Computed values

formula & space group & case & theory & remark & result & measured \\
\hline
ordered Zr0.5Ti0.5O2 & I-4m2, No. 119 & under -1% of biaxial strain in the (001) plane & PBE & - & calculated largest Eg near the Fermi energy 2.383 eV; calculated energy separation between the highest filled and lowest empty states 2.383 eV & unstrained Zr0.5Ti0.5O2 (alloy, Pbcn): band gap = 3.65 eV (diffuse reflectance at room temperature) \\
2H-SiC & P63mc, No. 186 & phosphorus substitutional on silicon, 12.5% P & SCAN & - & calculated largest Eg near the Fermi energy 2.568 eV; calculated energy separation between the highest filled and lowest empty states 0.000 eV & undoped SiC (2H, P63mc): band gap = 3.2 eV \\
Ga3PAs2 & P3m1, No. 156 & zinc substitutional on gallium (next to 3 As and 1 P), 1 in 12 & r²SCAN & - & calculated largest Eg near the Fermi energy 0.946 eV; calculated energy separation between the highest filled and lowest empty states 0.000 eV & - \\
orthorhombic BaSi2 & - & - & HSE06 & - & calculated largest Eg near the Fermi energy 1.342 eV; calculated energy separation between the highest filled and lowest empty states 1.342 eV & band gap = 1.3 eV \\
diamond cubic Si & - & substitutional aluminum impurity, 6.25% Al & MS2 & - & calculated largest Eg near the Fermi energy 0.771 eV; calculated energy separation between the highest filled and lowest empty states 0.000 eV & undoped Si (diamond structure, Fd-3m): band gap = 1.12 eV \\
GeSi5 & P3m1, No. 156 & - & PBEsol & - & calculated largest Eg near the Fermi energy 0.463 eV; calculated energy separation between the highest filled and lowest empty states 0.463 eV & - \\
ordered Ga0.75Al0.25P & P-4m2, No. 115 & antimony substitutional on phosphorus (next to 4 Ga), 1 in 16 & BLYP & - & calculated largest Eg near the Fermi energy 1.453 eV; calculated energy separation between the highest filled and lowest empty states 1.453 eV & - \\
SiGe & I-4m2 & As substituting for Ge (next to 2 Ge and 2 Si), 16.7% As & PBEsol & - & calculated largest Eg near the Fermi energy 0.355 eV; calculated energy separation between the highest filled and lowest empty states 0.000 eV & Si0.5Ge0.5 (alloy, amorphous): optical gap = 1.43 eV (film, hydrogenated a-Si,Ge:H, about 50 at.% Ge, magnetron sputtered, Tauc plot) \\
wurtzite AlN & P63mc & O substituting for N, 2.78% O & PBE+D4 & - & calculated largest Eg near the Fermi energy 3.936 eV; calculated energy separation between the highest filled and lowest empty states 0.000 eV & undoped AlN (wurtzite, P63mc): band gap = 6.2 eV (300 K, direct) \\
ordered BaZr0.5Ti0.5O3 & Fm-3m, No. 225 & neutral barium vacancy, 30-atom cell & HSE06 & - & calculated largest Eg near the Fermi energy 3.331 eV; calculated energy separation between the highest filled and lowest empty states 0.000 eV; highest spin magnetic moment among all atomic sites 0.365 Bohr magnetons & undoped BaZr0.5Ti0.5O3 (alloy, Pm-3m): band gap = 3.3 eV (diffuse reflectance) \\
ordered GeS0.125Se0.875 & Pm, No. 6 & bromine substitutional on selenium (site 5 of 5), 7.14% Br & r²SCAN+rVV10 & - & calculated largest Eg near the Fermi energy 0.761 eV; calculated energy separation between the highest filled and lowest empty states 0.000 eV & - \\
V2MgO6 & C2/m, No. 12 & - & BLYP & - & calculated largest Eg near the Fermi energy 2.417 eV; calculated energy separation between the highest filled and lowest empty states 2.417 eV & - \\
ordered BaHf0.5Zr0.5O3 & P4/mmm, No. 123 & fluorine substitutional on oxygen (next to 1 Hf and 1 Zr), 16.7% F & HSE06 & - & calculated largest Eg near the Fermi energy 4.711 eV; calculated energy separation between the highest filled and lowest empty states 0.000 eV & - \\
chalcopyrite AgGaSe2 & I-42d & S substituting for Se, 1 in 20 & PBE & - & calculated largest Eg near the Fermi energy 0.253 eV; calculated energy separation between the highest filled and lowest empty states 0.253 eV & undoped AgGaSe2 (I-42d): band gap = 1.83 eV \\
W3MoSSe7 & P3m1 & - & GFN1-xTB (tight binding) & - & calculated largest Eg near the Fermi energy 1.252 eV; calculated energy separation between the highest filled and lowest empty states 1.252 eV & - \\
MgZnO2 & P3m1 & neutral O vacancy (next to 1 Mg and 3 Zn), 36-atom cell & B3LYP+D4 & - & calculated largest Eg near the Fermi energy 3.578 eV; calculated energy separation between the highest filled and lowest empty states 3.578 eV & Mg0.5Zn0.5O (alloy): band gap = 4.5 eV (film) \\
GaLiSSe & P3m1, No. 156 & neutral lithium vacancy, 36-atom cell & mBJ & - & calculated largest Eg near the Fermi energy 1.706 eV; calculated energy separation between the highest filled and lowest empty states 0.000 eV & - \\
SnSi5C6 & P3m1 & Sb substituting for Si (site 2 of 5), 1 in 20 & HSE03 & doubtful: the moment doesn't fit the electron count, so bands are partly filled on this k-mesh & calculated largest Eg near the Fermi energy 1.440 eV; calculated energy separation between the highest filled and lowest empty states 0.000 eV; total spin magnetic moment of the cell 0.500 Bohr magnetons; highest spin magnetic moment among all atomic sites 0.007 Bohr magnetons & - \\
CdZn5STe5 & P3m1 & In substituting for Cd, 1 in 4 & HSE06 & doubtful: differences from other cells or methods may come from unequal k-meshes, smearings or other settings & calculated largest Eg near the Fermi energy 1.088 eV; total spin magnetic moment of the cell 0.000 Bohr magnetons; highest spin magnetic moment among all atomic sites 0.000 Bohr magnetons & - \\
CeOS & P3m1 & neutral O vacancy (site 2 of 3), 36-atom cell & PBE0 & doubtful & calculated largest Eg near the Fermi energy 0.844 eV & - \\
zinc-blende AlAs & - & - & r²SCAN0 & - & calculated largest Eg near the Fermi energy 2.991 eV; calculated energy separation between the highest filled and lowest empty states 2.991 eV & band gap = 2.16 eV (approximate) \\
AlScIn2O6 & P-6m2, No. 187 & - & PBEsol & - & calculated largest Eg near the Fermi energy 2.175 eV; calculated energy separation between the highest filled and lowest empty states 2.175 eV & - \\
thortveitite-type V2Mn2O7 & - & neutral vanadium vacancy, 33-atom cell & HSE06 & not the ground state & calculated largest Eg near the Fermi energy 2.414 eV; calculated energy separation between the highest filled and lowest empty states 2.414 eV; total spin magnetic moment of the cell 25 Bohr magnetons; highest spin magnetic moment among all atomic sites 4.176 Bohr magnetons & undoped V2Mn2O7 (beta, monoclinic thortveitite-like, C2/m): band gap = 1.75 eV (powder, UV-vis diffuse reflectance) \\
ordered Ga0.8Al0.2As & Cm, No. 8 & - & LDA & - & calculated largest Eg near the Fermi energy 0.207 eV; calculated energy separation between the highest filled and lowest empty states 0.207 eV & Ga0.8Al0.2As (alloy, F-43m): band gap = 1.7 eV (film, host layers of quantum well solar cell) \\